PBE gives mawsonite (SnFe2Cu6S8) a maximum local magnetic moment of 2.57 μB and a saturation magnetic polarisation J_s of 0.00 T.
HSE06 predicts that hexagonal NbBeCsO4 (P63) has a calculated direct gap E_g^dir of 6.16 eV.
HSEsol predicts that hexagonal ZnRbAs (P63/mmc) has a formation energy per atom of -0.52 eV/atom.
PBE gives monoclinic Os2Ni5La2B6 (C2/m) a volumetric mass density of 8.93 g/cm^3, an energy relative to competing phases of 156 meV/atom, a cohesion energy of 6.06 eV/atom and a density of states at the Fermi energy of 0.51 per eV per atom.
r2SCAN+U gives orthorhombic FeSbOF5 (Imma) a mean atomic volume of 19.1 Å3/atom.
r2SCAN gives tetragonal Ir2CeB2C (I4/mmm) a volumetric mass density of 12.15 g/cm^3, an energy relative to competing phases of 4 meV/atom, a cohesion energy of 7.05 eV/atom and a density of states at the Fermi energy of 0.31 per eV per atom.
r2SCAN linear response, mean field predicts that LiFeSe2 (I-42d) has a T_N^MFA (linear response) of 1307 K.
r2SCAN predicts that hexagonal Mg3LuRbSe5 (P63mc) has a magnetic moment per atom of 0.00 Bohr magnetons per atom.
r2SCAN gives hexagonal FeTi2N (P63/mmc) a mean atomic volume of 12.1 Å3/atom.
HSE06 gives cubic ordered Mg0.75Cd0.25Se (P-43m) a calculated direct gap E_g^dir of 3.03 eV.
r2SCAN+rVV10 predicts that TaO2Cl (Cmcm) has a formation energy per atom of -2.67 eV/atom.
r2SCAN+rVV10 predicts that rhombohedral H6O7NaI (R3) has a mean atomic volume of 8.9 Å3/atom.
HSE06 predicts that Li2WSe4 (I-42m) has a calculated E_g of 2.06 eV.
PBE predicts that CaGeB3 (Cmmm) has a mean atomic volume of 13.5 Å3/atom.
r2SCANh gives monoclinic Mg2P3Br (C2/c) a mean atomic volume of 22.8 Å3/atom.
r2SCAN gives orthorhombic RhMnSi (Ima2) a maximum local magnetic moment of 3.76 μB, a saturation magnetic polarisation J_s of 1.11 T, a spin polarization ratio at the Fermi energy (absolute value) of 33 % and a FM stabilisation energy against the most favourable competing order of 44 meV per magnetic atom.
PBEsol gives HfZrV4 (F-43m) a volumetric mass density of 8.30 g/cm^3 and a density of states at the Fermi energy of 1.88 per eV per atom.
r2SCAN gives RbAlMo2O8 (P-3) a mean atomic volume of 16.6 Å3/atom.
r2SCAN+U predicts that orthorhombic Co6Li11O18 (Fdd2) has a mean atomic volume of 8.1 Å3/atom.
r2SCAN gives tetragonal PdBe2S3 (P42/mmc) a formation energy per atom of -0.95 eV/atom.
vdW-DF-cx gives monoclinic TiAs2SeS4 (C2) a formation energy per atom of -0.56 eV/atom.
r2SCAN+U gives TlCr2F5 (Immm) a calculated E_g of 2.04 eV.
r2SCAN+rVV10 predicts that TlCuF5 (C2/c) has a volumetric mass density of 6.33 g/cm^3, an energy relative to competing phases of 51 meV/atom and a cohesion energy of 3.48 eV/atom.
r2SCAN predicts that tetragonal RhMgCaH5 (P4/nmm) has a calculated E_g of 0.48 eV.
PBE gives monoclinic IrOs3CeB4 (P2) a calculated E_g of 0.00 eV.
r2SCAN+U gives tetragonal Mn3O2F2 (I41md) a formation energy per atom of -2.33 eV/atom.
PBE gives monoclinic lithium molybdate (P21) a formation energy per atom of -2.17 eV/atom. When Li2MoO4 (R-3) is measured, the formation enthalpy is -1520 kJ/mol (298.15 K, National Bureau of Standards evaluation of thermochemical measurements).
a test of r2SCAN's magnetic order (no splitting calculated) predicts that CsCuMnF6 (C2/c) has a HSE06 mean altermagnetic band splitting of 0.000 eV.
r2SCAN+rVV10 gives CaPd3Cu2As3 (Cmcm) a volumetric mass density of 7.70 g/cm^3, an energy relative to competing phases of 87 meV/atom, a cohesion energy of 4.13 eV/atom and a density of states at the Fermi energy of 0.46 per eV per atom.
HSE06 predicts that tetragonal TlNaO (P4/nmm) has a formation energy per atom of -0.79 eV/atom.
r2SCAN predicts that monoclinic AlZnLi3S4 (P21) has a mean atomic volume of 18.5 Å3/atom.
r2SCAN+D4 predicts that Si(NH3)H4 (R3m) has a formation energy per atom of -0.14 eV/atom.